Computed values

Al3Ga2P3As2 (R3m) / DFT-PBEsol / energy of formation: -0.45 eV/atom
SbO (Pm3̄m, cubic) / WC / density of states within about 0.2 eV of the Fermi level: 0.234 states/eV per atom
CuAu-type InGaP₂ / PET-MAD-S 1.6 (machine-learned potential) / volume: 22.9 Å³/atom
BaAg₃Ga₄ (P4/mmm, tetragonal) / DFT-PBE / energy of formation: -0.19 eV/atom
GaAlBi₂ (P3m1, trigonal) / PET-OMAD-S (machine-learned potential) / volume: 31.8 Å³/atom
Pt₃Se₄Te₂ (C2/m, monoclinic), P = 0.5 GPa / DFT-PBE (remark: doubtful) / density of states within about 0.2 eV of the Fermi level: 0.302 states/eV per atom
rock-salt ScN, under uniaxial strain of -2.4% in the [110] direction / DFT (LDA) / density of states within about 0.2 eV of the Fermi level: 0.037 states/eV per atom / energy relative to the unstrained cell: 8.577 meV/atom / uniaxial stress, positive in tension: -10.59 GPa
InGaZnO₄ (R3m, rhombohedral) / RPBE / theoretical smallest direct gap: 1.333 eV; vs experimental value: InGaZnO4 (R-3m): band gap = 3.27 eV (powder, optical gap)
B20 CoGe (P213), +1.8% shear strain between [001] and [110] / DFT-PBEsol / mean distance to the nearest neighbour: 2.364 Å / shortest distance from Ge to its first shell of neighbours: 2.350 Å / longest distance from Ge to its first shell of neighbours: 2.862 Å
InSe, sheet / PBE+D4 / mean in-plane Young's modulus of the sheet: 50.04 N/m
hexagonal Li₃P, under biaxial strain of +1% in the (112̄0) plane, other dimensions fixed / MACE-MPA-0+D3(BJ) (machine-learned potential) / energy relative to the unstrained cell: 0.986 meV/atom / mean in-plane stress, positive in tension: 1.122 GPa
YTaO4 (Cmmm) / DFT-PBEsol (remark: doubtful) / mean electron mass: 0.85 m_e
Ti₂Ag (I4/mmm, tetragonal), under uniaxial strain of +1.5% in the [110] direction / PW91 / density of states within about 0.2 eV of the Fermi level: 0.693 states/eV per atom / mean Fermi velocity: 3.418 10⁵ m/s
Mg₃ReH₇ (P6₃/mmc, hexagonal) / PET-OMAD-S+D3(BJ) (machine-learned potential) / energy of formation: -0.31 eV/atom
NaLa₂FeO₆ (R3̄, rhombohedral) / DFT (LDA) / largest spin moment on one atom: 2.255 μB
TlReS₄ (I4₁/amd, tetragonal), P = 3 GPa / DFT-PBE / lattice constant a: 6.395 Å / lattice constant c: 16.07 Å / density: 5.243 g/cm³ / mean distance to the nearest neighbour: 2.309 Å / shortest distance from S to its first shell of neighbours: 2.143 Å / longest distance from S to its first shell of neighbours: 2.143 Å
Ba₂ZrTiO₆ (P4/mmm, tetragonal) / MS2 / theoretical smallest direct gap: 2.732 eV
V5GeSi2 (I4/mcm) / DFT-PBE / volume: 13.5 Å³/atom
HgZn₃Se₄ (P3m1, trigonal) / DFT-PBEsol / elastic constant C33: 115.6 GPa / elastic constant C44: 19.35 GPa / Poisson's ratio (Hill average): 0.331 / longitudinal speed of sound in a polycrystal: 3.825 km/s / transverse speed of sound in a polycrystal: 1.924 km/s / elastic Debye temperature: 222.9 K
Pb5Ge2Si5 (P3m1) / DFT (LDA) / volume: 26.1 Å³/atom
rhombohedral KNbO₃, -1% (0001) biaxial strain / DFT-PBEsol / theoretical band gap: 1.81 eV
TaTiRu₂Co₂ (Imm2, orthorhombic) / DFT-r2SCAN / lattice constant a: 4.768 Å / lattice constant b: 4.981 Å / lattice constant c: 6.918 Å / density: 11.09 g/cm³ / mean distance to the nearest neighbour: 2.537 Å / shortest distance from Ru to its first shell of neighbours: 2.429 Å
In₂GaAlO₆ (R3, rhombohedral), +2.4% (0001) biaxial strain / DFT-PBEsol / strain normal to the (0001) plane: -2.010 %
Zn₂HfSnO₆ (P2₁/c, monoclinic), +1.5% (010) biaxial strain / MACE-MPA-0 (machine-learned potential) / volume: 11.7 Å³/atom